{"compound": "YGa2Bi", "space_group": "P4/mmm", "method": "r2SCAN", "field gradient Vzz (Bi) [×10²¹ V/m²]": 31.3, "field gradient's asymmetry (Bi)": 0.00, "quadrupole coupling size (Bi) [MHz]": 319, "highest NQR line (Bi) [MHz]": 53.2}
{"compound": "Ba2SiSe4", "space_group": "Pnma", "method": "r2SCAN+rVV10", "electron mass (along b) [m_e]": 0.30, "electron mass (along c) [m_e]": 0.58, "electron mass (along a) [m_e]": 3.5}
{"compound": "K3Li2Ba3Al4O2(BO3)6F", "space_group": "P-62c", "method": "r2SCAN", "electron mass (in the ab plane) [m_e]": 0.57, "electron mass (along c) [m_e]": 0.46}
{"compound": "In10SnS14", "space_group": "Pm", "method": "r2SCAN", "energy above hull [meV/atom]": 25, "cohesive energy [eV/atom]": 3.45, "density [g/cm³]": 4.78, "formation energy with spin-orbit coupling [eV/atom]": -0.706, "measured": "In5Sn0.5S7 (alloy, monoclinic): density = 4.88 g/cm³ (X-ray)"}
{"compound": "MnFe6Al3", "space_group": "P2_1/m", "method": "r2SCAN", "states at the Fermi level per eV per atom of its element (Mn 3d)": 0.57, "states at the Fermi level per eV per atom of its element (Fe 3d)": 0.51, "states at the Fermi level per eV per atom of its element (Al 3p)": 0.23}
{"compound": "Si2(CN2)N2", "space_group": "Aea2", "method": "r2SCAN", "hole mass (along b) [m_e]": 1.8, "hole mass (along a) [m_e]": 4.2, "hole mass (along c) [m_e]": 6.5}
{"compound": "Tl2NpO2F4", "space_group": "C2/m", "method": "r2SCAN shifted to the HSE06 gap", "onset of direct absorption at 1 per μm [eV]": 4.00, "theoretical onset above band gap [eV]": 0.10, "onset of direct absorption at 10 per μm [eV]": 5.89, "direct absorption at 589 nm [per μm]": 0.00, "efficiency of an ideal solar cell 0.5 μm thick by direct absorption [%]": 0.0}
{"compound": "C14H14O2S2", "space_group": "C2/c", "method": "r2SCAN+rVV10", "nearest neighbours (C–H) [Å]": 1.08, "nearest neighbours (C–C) [Å]": 1.37, "nearest neighbours (C–O) [Å]": 1.37, "nearest neighbours (C–S) [Å]": 1.75}
{"compound": "Rb2NpS3", "space_group": "C2/m", "method": "r2SCAN+rVV10", "electron density of states mass [m_e]": 16, "effective density of conduction states at 300 K [per cm³]": 1.5e+21, "distance to the next conduction band of its spin [eV]": 0.00, "hole mass [m_e]": 12, "hole density of states mass [m_e]": 10, "effective density of valence states at 300 K [per cm³]": 8.5e+20}
{"compound": "tetragonal K2SnCl6", "space_group": "P4/mnc", "method": "r2SCAN+rVV10", "formation energy [eV per atom]": -1.8, "measured": "K2SnCl6 (Fm-3m): formation enthalpy = -1482 kJ/mol (powder, 298 K, experimental value quoted from the HSC Chemistry 8 database)"}
{"compound": "EuSc3S6", "space_group": "P2_1/m", "method": "r2SCAN", "theoretical band gap [eV]": 0.0}
{"compound": "CaLa2Cu", "space_group": "Cmcm", "method": "r2SCAN", "quadrupole coupling size (La) [MHz]": 24.8, "highest NQR line (La) [MHz]": 5.06, "field gradient Vzz (Cu) [×10²¹ V/m²]": -2.88, "field gradient's asymmetry (Cu)": 0.49, "quadrupole coupling size (Cu) [MHz]": 15.3, "highest NQR line (Cu) [MHz]": 7.97}
{"compound": "C18H20", "space_group": "P21/c", "method": "HSE06", "theoretical least direct gap [eV]": 5.31, "theoretical band gap with spin-orbit coupling [eV]": 5.29}
{"compound": "Sc5TiRh6", "space_group": "Cmmm", "method": "r2SCAN", "theoretical band gap [eV]": 0.0}
{"compound": "Ti4Co5Zn", "space_group": "P4/mmm", "method": "r2SCAN", "electrons per atom (filled shells, Ti 3d)": 3.0, "band centre from the Fermi level (filled shells, Ti 3d) [eV]": -2.42, "electrons per atom (filled shells, Co 3d)": 7.8, "band centre from the Fermi level (filled shells, Co 3d) [eV]": -2.50, "electrons per atom (filled shells, Zn 3d)": 9.9, "band centre from the Fermi level (filled shells, Zn 3d) [eV]": -7.40}
{"compound": "La2CoZnN", "space_group": "P4/mmm", "method": "r2SCAN", "resistivity times mean free path along worst axis [×10⁻¹⁶ Ω m²]": 19.6, "spin polarisation of current [%]": 15}